DFT results

| Crystal | Space group | Case | Method | Remark | Result | experimental value |
|---|---|---|---|---|---|---|
| ordered In0.5Ga0.5Se | P42/m, tetragonal | - | r²SCAN | - | formation energy -0.45 eV per atom | - |
| 2H-niobium diselenide | - | [11-20] axis strained uniaxially by -1% | LDA | - | volume 20.9 Å³ per atom | unstrained NbSe2 (P63/mmc): volume 21.44 Å³/atom (diffraction) |
| indium antimonide | Cmcm, orthorhombic | +2% equibiaxial strain in (100) | HSE | - | density of states within about 0.4 eV of the Fermi level 0.332 states/eV per atom | - |
| ordered Al0.5Ga0.5 | Cmcm, orthorhombic | constrained to the AlSb lattice | HSE | doubtful | density of states within about 0.2 eV of the Fermi level 0.550 states/eV per atom; mean Fermi velocity 9.680 10⁵ m/s | - |